compound; symmetry; method; C33 [GPa]; C44 [GPa]; C66 [GPa]; lab value
rock-salt NaF; Fm-3m; HSEsol; 111; 29.2; 29.2; C44 28.22 GPa
Ti2CS MAX phase; -; rVV10; 343; 148; 113; -
coloradoite (HgTe); -; r²SCAN+D4; 51.9; 20.4; 20.4; C44 20.4 GPa (single crystal, 290 K)
LiCrGe2O6 pyroxene; -; revPBE; 144; 54.7; 62.1; -
EuB6; No. 221; r²SCAN; 454; 73.0; 73.0; C44 60 GPa (single crystal, 200 K, ultrasonic)
BaMn2P2; I4/mmm; PBE0; 88.7; 22.5; 38.9; -
CeNiC2; Amm2; r²SCAN+D3; 259; 120; 77.4; -
Th3P4-type La3S4; -; r²SCAN+D4; 119; 30.8; 30.8; -